Simulation summary

We ran LDA on PZO (space group P4mm, no. 99) and found that its calculated direct gap Eg,dir is 2.519 eV.
When ReSSe (space group P-3m1) (-2% biaxial strain in the (0001) plane) is calculated with rev-vdW-DF2, the density of states within about 0.2 eV of the Fermi energy is 0.617 states/eV per atom.
We ran r2SCAN on Sn3SSe2 (space group Immm, no. 71) and found that its volume per atom is 26 Å3/atom.
Measurements on In2Te3 (F-43m) find a volume of 35.18 Å³/atom (diffraction). We ran PET-MAD-S 1.6 (machine-learned potential) on In2Te3 (space group Cc) and found that its volume per atom is 37 Å3/atom.
We ran PBE+D3(BJ) on ZrSnSe3Te (space group P3m1, no. 156) and found that its volume per atom is 26 Å3/atom.
We ran LDA on tetragonal BTO and found that its lowest q = 0 optical phonon frequency ν_opt (minus sign if imaginary) is -90.15 1/cm.
We ran LDA (VWN) on TaReSe4 (space group P2/m) and found that its density of states within about 0.2 eV of the Fermi energy is 0.332 states/eV per atom.
We ran PBE on Sn2Ge3Te5 (space group Cm, no. 8) and found that its calculated band-gap energy is 0.3 eV.
When HfNb2N3 (space group P2/m) is calculated with rev-vdW-DF2, the density of states within about 0.4 eV of the Fermi energy is 0.410 states/eV per atom.
We ran PBE on Y2Co3Ga9 (space group Cmcm, no. 63) and found that its a-axis lattice constant is 12.75 Å, its b-axis length is 7.394 Å and its length of lattice vector c is 9.443 Å.
In experiments on unstrained TiPt3 (Pm-3m), the volume is 14.80 Å³/atom (diffraction). We ran MEAM (force field) on L12 TiPt3 ((001)-plane biaxial strain: +1.2%) and found that its volume per atom is 15 Å3/atom.
When MgGeZnO3 (space group P3m1, no. 156) is calculated with PBE, the electron effective mass is 0.66 mₑ.